First-principles data

HSEsol predicts that MgHgH3F (Amm2, #38) (under 2 GPa pressure) has a calculated bandgap energy of 1.02 eV.
PBEsol predicts that ThPtSn (F-43m) has an incompressibility of 120 GPa.
PBEsol predicts that Ba3Mn2Se8 (R-3m, #166) has an average volume per atom of 27.4 A^3/atom.
GFN1-xTB (tight binding) predicts that ordered AlP0.5As0.5 (R3m, #160) (uniaxial strain ε = +3% along [0001]) has an average volume per atom of 21.8 A^3/atom.
LDA gives 1T-tantalum(IV) selenide (-4.5% equibiaxial strain in (0001)) a D(E) averaged from about 0.2 eV below to about 0.2 eV above E_F of 0.455 states/eV per atom, an avg. Fermi velocity v_F of 6.522 10⁵ m/s, a strain energy of 50.24 meV/atom and a half-trace of the in-plane stress tensor (compression negative) of -9.273 GPa.
PBE predicts that MnZn4S5 (P3m1) has a cell parameter a of 3.864 angstrom, a c-axis length of 31.73 angstrom, a density ρ of 3.859 g/cm3 and a mean nearest-neighbour (NN) spacing of 2.363 angstrom.
PET-MAD-S 1.6 (machine-learned potential) gives TaTiCN (P4/mmm, #123) a ΔH_f of -1.23 eV atom⁻¹.
PET-OMat-S (machine-learned potential) predicts that ZrTaCu2 (Pmma, #51) has a ΔH_f of 0.03 eV atom⁻¹.
PBE gives WC-type chromium monocarbide (P-6m2, #187) (-2% equibiaxial strain in (0001)) (remark: without LO-TO splitting) a highest-frequency Γ mode without LO–TO splitting of 622 cm^-1.
PBEsol predicts that MnFe2Sn (P4/mmm) (on the lattice of MnFe2Al) has a magnetization M of 0.22 Bohr magnetons per atom. Experimentally, unstrained MnFe2Sn (P63/mmc) has a saturation moment per atom of 1.468 μB (polycrystal, 10 K).
PBE+D3(BJ) predicts that cadmium dichloride (P-4m2, #115) has a static dielectric constant of 8.2.
revTPSS predicts that PdCr2RuP4 (P-3m1, #164) has a D(E) averaged from about 0.2 eV below to about 0.2 eV above E_F of 0.552 states/eV per atom.
PBE gives CdAl2Te4 (Fd-3m, #227) (remark: without LO-TO splitting) a highest-frequency Γ mode without LO–TO splitting of 307 cm^-1.
r²SCAN predicts that ordered MgS0.875Se0.125 (P3m1, #156) has a calculated E_g^dir of 3.448 eV.
r²SCAN predicts that Nb3V3As2 (R32, #155) (remark: doubtful) has a D(E) averaged from about 0.2 eV below to about 0.2 eV above E_F of 0.494 states/eV per atom.
PBEsol gives HfTa2MoC4 (R3m, #160) (uniaxial strain ε = -3% along [1-100]) an average volume per atom of 10.9 A^3/atom.